hexagonal Mg2Ni, under biaxial strain of +2.4% in the (11-20) plane, other dimensions fixed / PET-OMat-S (machine-learned potential) / energy relative to the unstrained cell 8.819 meV/atom / mean in-plane stress, positive in tension 3.284 GPa
ZrSn2GeO8 (space group Cmm2) / LDA+U / hole mass (harmonic mean over directions) 1.608 m_e
ordered NiAs0.5Sb0.5 (space group P-6m2), external pressure of 2 GPa / PBE / density of states within about 0.2 eV of the Fermi level 0.539 states/eV per atom / mean Fermi velocity 5.773 10⁵ m/s
AuCl3Li2 (space group P-3m1) / PBEsol / volume 18.0 Å³/atom
ordered Cd0.5Hg0.5Te (space group P3m1), -3% strain along [11-20], no Poisson relaxation / Stillinger-Weber (force field) (remark: without LO-TO splitting) / highest zone-center phonon frequency 203 cm-1
tin(IV) oxide (SnO2) (space group Fd-3m) / MACE-MPA-0 (machine-learned potential) / formation energy -1.36 eV/atom; vs observed: SnO2 (P42/mnm): formation enthalpy -577.6 kJ/mol (298 K)
ordered Mg0.5Cd0.25Zn0.25O (space group P4/mmm), biaxially strained by +1.5% in the (001) plane / revTPSS (remark: doubtful: the gap is so narrow that the bands may be crossed or inverted) / calculated smallest direct gap 2.157 eV
SiGe (space group P3m1) / Tersoff (force field) / elastic constant C44 50.14 GPa
InLi2Pb (space group Fm-3m) / r2SCAN+rVV10 (remark: doubtful) / density of states within about 0.2 eV of the Fermi level 0.340 states/eV per atom / mean Fermi velocity 11.48 10⁵ m/s
ordered WSe1.5Te0.5, freestanding sheet, uniaxially strained in-plane by +3%, normal to a shortest lattice vector, remaining dimensions unchanged / PBEsol / energy relative to the unstrained cell 9.652 meV/atom / uniaxial stress, positive in tension 3.242 N/m
ordered MnNiSi0.5Ge0.5 (space group Pmc2_1) / PBE / largest spin moment on one atom 2.900 μB
MgO3Zn2 (space group Imm2), external pressure of 20 GPa / HSE06@PBE / calculated smallest direct gap 3.663 eV; vs observed: MgO3Zn2 (alloy, P63mc): band gap 3.99 eV (film, optical transmission)
MgMn6Sn6 (space group P6/mmm) / optB88-vdW (remark: doubtful: the average over energy may be far from the value at the Fermi level itself, and can even change the other way) / density of states within about 0.4 eV of the Fermi level 0.623 states/eV per atom / spin polarisation near the Fermi level -29.10 %
ordered Hf0.25Zr0.75O2 (space group Pm) / MACE-MPA-0+D3(BJ) (machine-learned potential) / shear modulus (Hill average) 79.85 GPa / Young's modulus (Hill average) 205.8 GPa / Poisson's ratio (Hill average) 0.289 / longitudinal speed of sound in a polycrystal 6.362 km/s / transverse speed of sound in a polycrystal 3.468 km/s / elastic Debye temperature 501.7 K
KNbO6PSr (space group F-43m) / MACE-MPA-0 (machine-learned potential) / longitudinal speed of sound in a polycrystal 7.604 km/s / transverse speed of sound in a polycrystal 4.243 km/s / elastic Debye temperature 624.7 K
Zn4S2SeTe (space group P3m1), P3m1 order with 10% unlike pairs / PBE / volume 23.3 Å³/atom